Computed values

With HSE06, we obtain for SrCaAgSb (F-43m) a lattice constant a of 7.779 Å, a density of 5.042 g/cm³ and a mean distance to the nearest neighbour of 3.368 Å. In the lab, unstrained CdSnO3 (ilmenite, R-3) shows a band gap of 3.07 eV. With r2SCAN, we obtain for ilmenite CdSnO3 (R-3) (-2.4% biaxial strain in the (10-10) plane) a calculated smallest direct gap of 1.934 eV. With GAM, we obtain for tetragonal AgPt2SnSr (I-4m2) an energy of formation of -0.35 eV per atom. As measured, CdCN2 (R-3m) has a volume of 13.10 Å³/atom (diffraction). Calculations on CdCN2 (I-42d) with r2SCAN yield a volume of 16.7 Å³ per atom. Calculations on hexagonal GaPt2Ti (P63/mmc) with PET-MAD-S 1.6 (machine-learned potential) yield a shear modulus (Hill average) of 51.43 GPa, a Young's modulus (Hill average) of 140.8 GPa, an elastic constant C11 of 291.9 GPa, an elastic constant C12 of 138.3 GPa, an elastic constant C13 of 119.7 GPa and an elastic constant C33 of 275.5 GPa. In experiments on InS (Pnnm), the volume is 23.29 Å³/atom (diffraction). Calculations on InS (Pnnm) with PET-OMAD-S (machine-learned potential) yield a volume of 23.1 Å³ per atom. When unstrained BaO4W (tetragonal, I41/a) is measured, the refractive index is 1.84 (at 1064 nm). Calculations on tetragonal BaO4W ((001)-plane biaxial strain: -3%) with PBEsol yield a lowest optical phonon at the zone centre (negative if imaginary) of 52.88 cm⁻¹, a mean electronic relative permittivity of 3.598, a long-wavelength refractive index (mean over directions) of 1.897 and a birefringence (extraordinary less ordinary index) of 0.005. Calculations on rhombohedral Al3InO8Zn2 (R-3m) with PET-OMat-S (machine-learned potential) yield a lowest optical phonon at the zone centre (negative if imaginary) of 134.0 cm⁻¹, a mean lattice thermal conductivity at 300 K of 13.31 W/(m K), a lattice thermal conductivity across the c axis at 300 K of 11.15 W/(m K), a lattice thermal conductivity along the c axis at 300 K of 17.62 W/(m K) and a mean lattice thermal conductivity at 300 K with a single isotope of each element of 13.48 W/(m K). Calculations on kesterite Cu2GeS4Zn (I-4) with r2SCAN (remark: without LO-TO splitting) yield a top optical phonon of 367 cm⁻¹. With r²SCAN+D3(BJ)-ATM, we obtain for LaCu2Al (P63/mmc) a volume of 19.6 Å³ per atom. Calculations on HfZr3B4 (Cm) with HSEsol yield a calculated band gap of 0.00 eV. Calculations on Zn2HgAsI3 (Pm) with r²SCAN+D3(BJ) yield a mean electron mass of 0.17 electron masses. With rVV10, we obtain for triclinic BeBr3IZn (P1) a shear modulus (Hill average) of 5.49 GPa, a Young's modulus (Hill average) of 14.33 GPa, a highest zone-centre vibration of the computed cell of 455.6 cm⁻¹, an energy of mixing from BeZnI4 and BeZnBr4 in the I222 structure of 3.425 meV/atom and a Poisson's ratio (Hill average) of 0.305. Calculations on spinel GeNi2O4 ((001)-plane biaxial strain: -1%) with PBEsol yield a lowest optical phonon at the zone centre (negative if imaginary) of 160.9 cm⁻¹. In experiments on Ca2GeO4 (Pnma), the volume is 14.46 Å³/atom (295 K, diffraction). Calculations on orthorhombic Ca2GeO4 (Pbam) with vdW-DF3-opt1 yield a volume of 11.8 Å³ per atom. With HSE06, we obtain for Li2ZnSiTe4 (I-42m) a volume of 28.9 Å³ per atom. Calculations on orthorhombic Mg5Y (Cmmm) (+2.4% [001]/[100] shear strain) with HSE12s yield a density of states within about 0.2 eV of the Fermi level of 0.482 states/eV per atom, an energy relative to the unstrained cell of 1.562 meV/atom and a shear stress of 0.839 GPa. With r2SCAN, we obtain for rhombohedral ILiO6Sr2 (R-3) (remark: without LO-TO splitting) a top optical phonon of 735 cm⁻¹. With OFR2, we obtain for orthorhombic CNNbTa (Pmma) a density of states within about 0.2 eV of the Fermi level of 0.444 states/eV per atom. With HSEsol, we obtain for tetragonal B2Ru2Tb (I4/mmm) (-0.5% uniaxial deformation along [110]) a volume of 14.4 Å³ per atom. With PBEsol, we obtain for trigonal SSe2Sr3 (P-3m1) an energy of formation of -2.12 eV per atom. With r2SCAN, we obtain for V2IrC (R3m) (+0.5% uniaxial strain along [11-20]) a lowest optical phonon at the zone centre (negative if imaginary) of 117.7 cm⁻¹. With HISS, we obtain for orthorhombic CSe2 (Cmce) (under 6 GPa) a calculated band gap of 1.76 eV. Calculations on AgGaSTe (I212121) with HISS yield a calculated band gap of 2.04 eV. With PBEsol, we obtain for HfAlSi (P-62m) a bulk modulus of 135 GPa. With vdW-DF2, we obtain for rhombohedral Nb2NiV3 (R-3m) a density of states within about 0.2 eV of the Fermi level of 1.352 states/eV per atom. Calculations on BaSrGe4P4 (P2/m) with r2SCAN (remark: doubtful: it includes the strain energy of another functional's geometry) yield an energy of formation of -0.43 eV per atom. With PBEsol, we obtain for zinc-blende SiGe (F-43m) (+4.5% shear strain between [001] and [110]) a calculated smallest direct gap of 1.236 eV. Calculations on trigonal As3B4Ga2Sb3 (P3m1) ((0001)-plane biaxial strain: +2%) with r2SCAN yield an energy relative to the unstrained cell of 10.20 meV/atom and a mean in-plane stress, positive in tension of 4.163 GPa. Calculations on cubic AsNbRu (F-43m) (at the lattice parameters of NbRuSb) with HSE06 yield a calculated smallest direct gap of 2.052 eV. Calculations on trigonal C4MoSiTi2 (P3m1) with TM yield a density of states within about 0.2 eV of the Fermi level of 0.329 states/eV per atom. With r2SCAN, we obtain for rhombohedral AuNi4 (R-3m) (under 4 GPa) a density of states within about 0.2 eV of the Fermi level of 1.117 states/eV per atom, a spin polarisation near the Fermi level of -74.17 % and a largest spin moment on one atom of 0.842 μB.